Computed values

orthorhombic TaCo6Al5 (space group Cmmm) by PET-OMat-S (machine-learned potential) => polycrystalline shear modulus in the Voigt-Reuss-Hill approximation 68.27 GPa, Young's modulus E in the Hill approximation 181.4 GPa, Poisson's ratio (Voigt–Reuss–Hill average) 0.329, longitudinal acoustic velocity (polycrystalline average) 5.930 km/s, aggregate shear-wave velocity VS 2.995 km/s, Debye characteristic temperature from elastic data 434.6 K
monoclinic MoWCo3 (space group Cc) by PET-OMat-S (machine-learned potential) => polycrystalline shear modulus in the Voigt-Reuss-Hill approximation 72.85 GPa, Young's modulus E in the Hill approximation 199.4 GPa, Poisson's ratio (Voigt–Reuss–Hill average) 0.368, longitudinal acoustic velocity (polycrystalline average) 5.385 km/s, aggregate shear-wave velocity VS 2.457 km/s, Debye characteristic temperature from elastic data 354.7 K
rhombohedral HgCl2 (space group R-3m), on the lattice of CdCl2 by optB88-vdW => polycrystalline shear modulus in the Voigt-Reuss-Hill approximation 10.20 GPa, Young's modulus E in the Hill approximation 27.54 GPa, elastic stiffness constant C11 56.51 GPa, elastic stiffness constant C12 29.11 GPa, elastic stiffness constant C13 19.69 GPa
triclinic Zn4BiAs2 (space group P1) by PET-OMat-S (machine-learned potential) => polycrystalline shear modulus in the Voigt-Reuss-Hill approximation 14.23 GPa, Young's modulus E in the Hill approximation 36.75 GPa, Poisson's ratio (Voigt–Reuss–Hill average) 0.291, longitudinal acoustic velocity (polycrystalline average) 2.678 km/s, aggregate shear-wave velocity VS 1.453 km/s, Debye characteristic temperature from elastic data 172.7 K
beta-Y2Si2O7 (space group C2/m) by r²SCAN => polycrystalline shear modulus in the Voigt-Reuss-Hill approximation 62.60 GPa, Young's modulus E in the Hill approximation 164.7 GPa, Poisson's ratio (Voigt–Reuss–Hill average) 0.316, longitudinal acoustic velocity (polycrystalline average) 7.616 km/s, aggregate shear-wave velocity VS 3.954 km/s [observed: shear modulus 65 GPa, Young's modulus 170 GPa, Poisson's ratio 0.32]
LiLa2RuO6 (space group C2/m) by SevenNet-l3i5 (machine-learned potential) => polycrystalline shear modulus in the Voigt-Reuss-Hill approximation 40.52 GPa, Young's modulus E in the Hill approximation 106.0 GPa, Poisson's ratio (Voigt–Reuss–Hill average) 0.308, longitudinal acoustic velocity (polycrystalline average) 4.793 km/s, aggregate shear-wave velocity VS 2.524 km/s, Debye characteristic temperature from elastic data 361.3 K
rhombohedral CaNiSi2 (space group R-3m) by PBEsol (remark: doubtful: differences from other cells or methods may come from unequal k-meshes, smearings or other settings) => polycrystalline shear modulus in the Voigt-Reuss-Hill approximation 52.62 GPa, Young's modulus E in the Hill approximation 132.3 GPa
Ti3FeO6 (space group Cmc21) by PET-OMat-S (machine-learned potential) => polycrystalline shear modulus in the Voigt-Reuss-Hill approximation 40.50 GPa, Young's modulus E in the Hill approximation 112.3 GPa, Poisson's ratio (Voigt–Reuss–Hill average) 0.386, longitudinal acoustic velocity (polycrystalline average) 6.790 km/s, aggregate shear-wave velocity VS 2.925 km/s, Debye characteristic temperature from elastic data 451.3 K
monoclinic Mg2Mn2S3Se (space group Cm) by SevenNet-0+D3(BJ) (machine-learned potential) => polycrystalline shear modulus in the Voigt-Reuss-Hill approximation 16.00 GPa, Young's modulus E in the Hill approximation 43.68 GPa, Poisson's ratio (Voigt–Reuss–Hill average) 0.365, longitudinal acoustic velocity (polycrystalline average) 4.944 km/s, aggregate shear-wave velocity VS 2.279 km/s, Debye characteristic temperature from elastic data 270.9 K
cubic HfBi (space group P213) by PET-OMAD-S (machine-learned potential) => polycrystalline shear modulus in the Voigt-Reuss-Hill approximation 32.68 GPa, Young's modulus E in the Hill approximation 88.42 GPa, elastic stiffness constant C11 181.3 GPa, elastic stiffness constant C12 59.44 GPa, elastic stiffness constant C44 20.96 GPa, Poisson's ratio (Voigt–Reuss–Hill average) 0.353
PbAl2HfO6 (space group Amm2) by SevenNet-l3i5 (machine-learned potential) => polycrystalline shear modulus in the Voigt-Reuss-Hill approximation 67.69 GPa, Young's modulus E in the Hill approximation 174.9 GPa, Poisson's ratio (Voigt–Reuss–Hill average) 0.292, longitudinal acoustic velocity (polycrystalline average) 5.457 km/s, aggregate shear-wave velocity VS 2.958 km/s, Debye characteristic temperature from elastic data 435.4 K
hexagonal InAs (space group P63mc), on the lattice of InSb by PBEsol => polycrystalline shear modulus in the Voigt-Reuss-Hill approximation 20.72 GPa, Young's modulus E in the Hill approximation 44.11 GPa, elastic stiffness constant C11 46.49 GPa, elastic stiffness constant C12 4.33 GPa, elastic stiffness constant C13 0.16 GPa, elastic stiffness constant C33 49.52 GPa [observed: unstrained InAs (F-43m): shear modulus 28 GPa, Young's modulus 76 GPa (polycrystal)]
monoclinic Ba5Cd (space group C2/m) by PET-OMat-S (machine-learned potential) => polycrystalline shear modulus in the Voigt-Reuss-Hill approximation 5.93 GPa, Young's modulus E in the Hill approximation 14.93 GPa, Poisson's ratio (Voigt–Reuss–Hill average) 0.260, longitudinal acoustic velocity (polycrystalline average) 2.137 km/s, aggregate shear-wave velocity VS 1.218 km/s, Debye characteristic temperature from elastic data 105.7 K
orthorhombic Ir3AgCu4 (space group Pmm2) by SevenNet-l3i5 (machine-learned potential) => polycrystalline shear modulus in the Voigt-Reuss-Hill approximation 48.53 GPa, Young's modulus E in the Hill approximation 134.0 GPa, Poisson's ratio (Voigt–Reuss–Hill average) 0.380, longitudinal acoustic velocity (polycrystalline average) 4.227 km/s, aggregate shear-wave velocity VS 1.858 km/s, Debye characteristic temperature from elastic data 260.0 K
rhombohedral HgIn4Sb4Te (space group R3m) by MACE-MPA-0 (machine-learned potential) => polycrystalline shear modulus in the Voigt-Reuss-Hill approximation 15.59 GPa, Young's modulus E in the Hill approximation 41.35 GPa, elastic stiffness constant C11 65.58 GPa, elastic stiffness constant C12 28.58 GPa, elastic stiffness constant C13 24.01 GPa, elastic stiffness constant C33 71.77 GPa
trigonal Sr3Ag2Zn2As4 (space group P-3m1) by PET-OMAD-S (machine-learned potential) => polycrystalline shear modulus in the Voigt-Reuss-Hill approximation 31.81 GPa, Young's modulus E in the Hill approximation 80.10 GPa, elastic stiffness constant C11 115.8 GPa, elastic stiffness constant C12 40.91 GPa, elastic stiffness constant C13 31.52 GPa, elastic stiffness constant C33 73.98 GPa
trigonal SnBr2 (space group P-3m1) by LDA => polycrystalline shear modulus in the Voigt-Reuss-Hill approximation 8.42 GPa, Young's modulus E in the Hill approximation 21.97 GPa, elastic stiffness constant C11 35.90 GPa, elastic stiffness constant C12 13.07 GPa, elastic stiffness constant C13 13.09 GPa
tetragonal V4Fe5Ge (space group P4/mmm) by PET-OMat-S (machine-learned potential) => polycrystalline shear modulus in the Voigt-Reuss-Hill approximation 55.59 GPa, Young's modulus E in the Hill approximation 151.7 GPa, elastic stiffness constant C11 220.1 GPa, elastic stiffness constant C12 169.2 GPa, elastic stiffness constant C13 159.3 GPa, elastic stiffness constant C33 264.6 GPa
cubic TiAl7 (space group Fm-3m) by HSEsol (remark: doubtful) => polycrystalline shear modulus in the Voigt-Reuss-Hill approximation 33.95 GPa, Young's modulus E in the Hill approximation 91.61 GPa, elastic stiffness constant C44 36.24 GPa, Poisson's ratio (Voigt–Reuss–Hill average) 0.349, longitudinal acoustic velocity (polycrystalline average) 6.857 km/s, aggregate shear-wave velocity VS 3.302 km/s
MoCu3Se4 (space group P-43m) by r²SCAN (remark: doubtful: the cells may be in different spin or electronic states, so their differences needn't come from the stated change) => polycrystalline shear modulus in the Voigt-Reuss-Hill approximation 13.50 GPa, Young's modulus E in the Hill approximation 36.01 GPa, elastic stiffness constant C11 46.83 GPa, elastic stiffness constant C12 30.74 GPa
tetragonal Ba2ZrSnO6 (space group P4/mmm) by PET-MAD-S 1.6+D3(BJ) (machine-learned potential) => polycrystalline shear modulus in the Voigt-Reuss-Hill approximation 103.7 GPa, Young's modulus E in the Hill approximation 254.8 GPa, elastic stiffness constant C11 311.0 GPa, elastic stiffness constant C12 75.74 GPa, elastic stiffness constant C13 78.85 GPa, elastic stiffness constant C33 319.7 GPa
triclinic InGa3SbAs3 (space group P1), on the lattice of InAl3SbAs3 by PBEsol => polycrystalline shear modulus in the Voigt-Reuss-Hill approximation 33.47 GPa, Young's modulus E in the Hill approximation 84.28 GPa, Poisson's ratio (Voigt–Reuss–Hill average) 0.259, longitudinal acoustic velocity (polycrystalline average) 4.349 km/s, aggregate shear-wave velocity VS 2.480 km/s, Debye characteristic temperature from elastic data 278.5 K
monoclinic Sm2MnIr2 (space group C2/m) by PET-OMat-S (machine-learned potential) => polycrystalline shear modulus in the Voigt-Reuss-Hill approximation 28.31 GPa, Young's modulus E in the Hill approximation 77.84 GPa, highest phonon frequency at q = 0 for the cell used in the calculation 243.3 cm^-1, Poisson's ratio (Voigt–Reuss–Hill average) 0.375, longitudinal acoustic velocity (polycrystalline average) 3.483 km/s, aggregate shear-wave velocity VS 1.558 km/s
Mn3SiTe4 (space group I-42m) by PET-OMat-S (machine-learned potential) (remark: not the ground state) => polycrystalline shear modulus in the Voigt-Reuss-Hill approximation 12.93 GPa, Young's modulus E in the Hill approximation 34.14 GPa, elastic stiffness constant C11 47.49 GPa, elastic stiffness constant C12 23.84 GPa, elastic stiffness constant C13 23.71 GPa, elastic stiffness constant C33 47.06 GPa
tetragonal Mo2NbGe2 (space group P4/mbm) by SevenNet-l3i5 (machine-learned potential) => polycrystalline shear modulus in the Voigt-Reuss-Hill approximation 63.07 GPa, Young's modulus E in the Hill approximation 169.2 GPa, elastic stiffness constant C11 254.5 GPa, elastic stiffness constant C12 125.9 GPa, elastic stiffness constant C13 149.2 GPa, elastic stiffness constant C33 246.7 GPa
tetragonal CaSnS2 (space group P4/nmm), started as P21/m by vdW-DF-cx => polycrystalline shear modulus in the Voigt-Reuss-Hill approximation 33.06 GPa, Young's modulus E in the Hill approximation 83.32 GPa, elastic stiffness constant C11 107.3 GPa, elastic stiffness constant C12 52.76 GPa, elastic stiffness constant C13 16.48 GPa
orthorhombic BaCu4Se3 (space group Cmcm) by SevenNet-0 (machine-learned potential) => polycrystalline shear modulus in the Voigt-Reuss-Hill approximation 17.00 GPa, Young's modulus E in the Hill approximation 45.83 GPa, Poisson's ratio (Voigt–Reuss–Hill average) 0.348, longitudinal acoustic velocity (polycrystalline average) 3.375 km/s, aggregate shear-wave velocity VS 1.631 km/s, Debye characteristic temperature from elastic data 199.7 K
tetragonal Hf4CuAl (space group P4/mmm) by PET-OMat-S (machine-learned potential) => polycrystalline shear modulus in the Voigt-Reuss-Hill approximation 47.32 GPa, Young's modulus E in the Hill approximation 124.0 GPa, elastic stiffness constant C11 168.2 GPa, elastic stiffness constant C12 56.98 GPa, elastic stiffness constant C13 100.0 GPa, elastic stiffness constant C33 130.6 GPa
Mn2SeTe (space group P3m1), on the lattice of Cd2SeTe by HISS => polycrystalline shear modulus in the Voigt-Reuss-Hill approximation 15.83 GPa, Young's modulus E in the Hill approximation 41.40 GPa, elastic stiffness constant C11 57.93 GPa, elastic stiffness constant C12 26.33 GPa, elastic stiffness constant C13 22.59 GPa, elastic stiffness constant C33 63.79 GPa
orthorhombic CrFeIr2 (space group Pmmm) by SevenNet-0 (machine-learned potential) (remark: doubtful: it relaxed to a cell whose proportions differ from the given one's by over 8%) => polycrystalline shear modulus in the Voigt-Reuss-Hill approximation 66.61 GPa, Young's modulus E in the Hill approximation 182.3 GPa, Poisson's ratio (Voigt–Reuss–Hill average) 0.368, longitudinal acoustic velocity (polycrystalline average) 4.540 km/s, aggregate shear-wave velocity VS 2.072 km/s, Debye characteristic temperature from elastic data 294.4 K
tetragonal AlTi4W5 (space group P4/mmm) by SevenNet-0 (machine-learned potential) (remark: doubtful: it relaxed to a cell whose proportions differ from the given one's by over 8%) => polycrystalline shear modulus in the Voigt-Reuss-Hill approximation 45.13 GPa, Young's modulus E in the Hill approximation 125.9 GPa, elastic stiffness constant C11 259.9 GPa, elastic stiffness constant C12 169.0 GPa, elastic stiffness constant C13 168.7 GPa, elastic stiffness constant C33 256.7 GPa
tetragonal SrWO4 (space group I41/amd) by SevenNet-0 (machine-learned potential) => polycrystalline shear modulus in the Voigt-Reuss-Hill approximation 20.05 GPa, Young's modulus E in the Hill approximation 54.02 GPa, elastic stiffness constant C11 109.9 GPa, elastic stiffness constant C12 25.67 GPa, elastic stiffness constant C13 37.10 GPa, elastic stiffness constant C33 111.9 GPa